Calculated properties

[optB86b-vdW] Ti2Te (P63/mmc): average DOS within approximately ±0.2 eV of the Fermi level = 0.744 states/eV per atom
[HSE06 hybrid DFT] MgSnPb2Se4 (Pm): calculated band gap = 1.52 eV
[DFT (PBEsol)] Al4P3As (R3m): min. optical phonon freq. at Γ (imag. as negative) = 67.00 cm⁻¹, direction-averaged optical dielectric constant = 8.605, Tr(κ_L)/3 at room temperature = 43.37 W/mK, lattice thermal conductivity perpendicular to the c axis at room temperature = 51.25 W/mK, Tr(κ_L)/3 at room temperature with zero isotopic mass variance = 43.37 W/mK, isotropically averaged refractive index n(λ → ∞) = 2.933
[HLE16] AgInSrSe3 (Cmcm): calculated band gap = 0.69 eV
[DFT (PBEsol)] Mg5SSeTe3 (R3m): volume = 29.5 Å³ per atom
[AM05] Pb3Zr2TiO9 (P3m1) (remark: doubtful: it includes the strain energy of another functional's geometry): formation energy = -2.45 eV/atom
[SevenNet-l3i5 (machine-learned potential)] ZnHgS2 (Pmn21): formation energy = -0.46 eV/atom
[DFT (PBEsol)] PtRu (R-3m): average DOS within approximately ±0.2 eV of the Fermi level = 0.960 states/eV per atom, mean magnitude of the group velocity on the Fermi surface = 5.312 10⁵ m/s
[PET-OMat-S (machine-learned potential)] potassium calcium bromide (Cmcm), -0.75% (001) biaxial strain (remark: without LO-TO splitting): highest phonon wavenumber at q = 0 (without LO–TO splitting) = 204 cm⁻¹
[mBEEF] Pt2CuAl (P4/mmm): volume = 13.3 Å³ per atom
[DFT (PBEsol)] V2Ni3Pd (Pmm2): average DOS within approximately ±0.4 eV of the Fermi level = 0.857 states/eV per atom, VRH shear modulus G = 90.14 GPa, Young's modulus (Voigt–Reuss–Hill average) = 239.3 GPa, highest Γ-point phonon frequency of the simulation cell = 280.6 cm⁻¹, ν (Hill average) = 0.328, speed of sound (longitudinal, polycrystalline) = 6.234 km s⁻¹
[rVV10] SnTeSe (P1): formation energy = -0.19 eV/atom
[optB88-vdW] VPd3 (Pm-3m): min. optical phonon freq. at Γ (imag. as negative) = 128.8 cm⁻¹
[HSE06+D3(BJ)] HfSn4S6Se4 (P3m1), +1.5% biaxial strain in the (0001) plane: calculated lowest direct band-gap energy E_dir = 1.648 eV
[HSE06+BSE] monoclinic hafnium oxide, +1% (010) biaxial strain: index of refraction n at a wavelength of 589 nm accounting for electron-hole attraction = 2.220; vs lab value: HfO2 (monoclinic, P21/c): refractive index 2.01 (film, at 550 nm, spectroscopic ellipsometry)
[TPSS] Hf4N (Cmmm), on the lattice of Ti4N: average DOS within approximately ±0.2 eV of the Fermi level = 0.528 states/eV per atom